Simulation summary

DFT-HSE06 predicts that MgCa2N6C6O6 (space group R-3, #148) has a computed band gap of 5.78 eV. HSE06@PBE predicts that BaLiP (space group Cmcm, #63) has a computed band gap of 1.60 eV. DFT (LDA) gives zinc-blende ZnSe (space group F-43m) a computed band gap of 1.29 eV. When it is measured, the band gap is 2.69 eV (direct). mBEEF predicts that ordered Rb0.5K0.5TlBr2 (space group P2/m, #10) has a computed band gap of 3.96 eV. r²SCAN50 gives Al5P3As2 (space group R3m) a computed band gap of 4.13 eV. r²SCAN-L predicts that RuZnCaSi2 (space group I-4m2, #119) has a computed band gap of 0.00 eV. r²SCAN+D3(BJ)-ATM gives AlIrZrMg (space group F-43m, #216) a computed band gap of 1.18 eV. DFT-r2SCAN gives Ga3Mg6Si2Ge (space group C2, #5) (-2.4% equibiaxial strain in (001), other strain components zero) a computed band gap of 0.00 eV. DFT-r2SCAN predicts that Mn2V (space group C2/m, #12) (remark: doubtful) has a computed band gap of 0.00 eV. DD-RSH-CAM gives Al3In4P6Sb (space group Cm, #8) (+3% shear, axes [001] and [010]) a computed band gap of 1.76 eV. r²SCAN+D3(BJ) predicts that PtSnS3Se (space group Cm, #8) (ε = +3% along [001], all other strain components zero) has a computed band gap of 0.72 eV. HSE06+D3(BJ) predicts that GeS2 (space group P6_3mc, #186) (with the lattice vectors of TiS2) has a computed band gap of 1.21 eV. In experiments on unstrained GeS2 (amorphous), the optical gap is 3.07 eV. DFT-PBEsol gives GaMgLiO3 (space group Imm2, #44) (with the lattice vectors of LiMgInO3) a computed band gap of 2.45 eV. DFT-r2SCAN predicts that NbMgN2 (space group R-3m, #166) has a computed band gap of 0.00 eV. HSE12 predicts that ordered Ga0.6In0.4Bi (space group I-4m2, #119) has a computed band gap of 0.00 eV. DFT-r2SCAN gives CdAg2SiSeTe3 (space group Cm, #8) (-3.6% (100) biaxial strain) a computed band gap of 0.72 eV. DFT-HSE06 predicts that Ba4PI4Br (space group C2/m) (-0.8% biaxial strain in the (100) plane) has a computed band gap of 2.35 eV. HISS predicts that Zn3SnSe3Te (space group P3m1, #156) has a computed band gap of 1.13 eV. r²SCAN+SOC gives Ba4H4At3I (space group I4mm) a computed band gap of 2.72 eV. r²SCAN+SOC gives Cu2Pt (space group Fm-3m, #225) (with the lattice vectors of PtAl2) a computed band gap of 0.00 eV. sX-LDA predicts that CsRb2InBr3Cl (space group Pm) (-1.6% biaxial strain in the (001) plane) has a computed band gap of 3.64 eV. HSE12s+SOC gives Ta2Se3 (space group P2_1/m, #11) (+2.4% (100) biaxial strain) a computed band gap of 0.00 eV. HISS predicts that CuLiNaPS4 (space group I-4, #82) (+1.6% (001) biaxial strain) has a computed band gap of 3.58 eV. DFT-HSE06 gives CaNi2PdZn2 (space group P-3m1) a computed band gap of 0.00 eV. optB88-vdW predicts that ordered NaHgTe0.5Se0.5 (space group C2/m, #12) has a computed band gap of 1.04 eV. DFT-r2SCAN predicts that AuPdLaCa (space group F-43m, #216) has a computed band gap of 0.00 eV. DFT-PBEsol predicts that chalcopyrite SnZnP2 (uniaxially strained by -1.5% along [110]) has a computed band gap of 0.73 eV. As measured, unstrained SnZnP2 (chalcopyrite, I-42d) has a band gap of 1.6 eV (direct, approximate value). HSEsol predicts that Ir2Rh (space group I4/mmm, #139) (with the lattice vectors of RhCu2) has a computed band gap of 0.00 eV. r²SCAN+SOC predicts that AlAu2Zn (space group P6_3/mmc, #194) (with the lattice vectors of MgAu2Al) has a computed band gap of 0.00 eV. DFT-HSE06 predicts that Cu4CsS3 (space group P4/mmm, #123) has a computed band gap of 0.00 eV. DFT (LDA) predicts that rock-salt CaTe (space group Fm-3m) has a computed band gap of 1.15 eV. As measured, it has an optical gap of 4.1 eV. DFT-HSE06 gives CdTe5 (space group P2/m, #10) a computed band gap of 0.00 eV.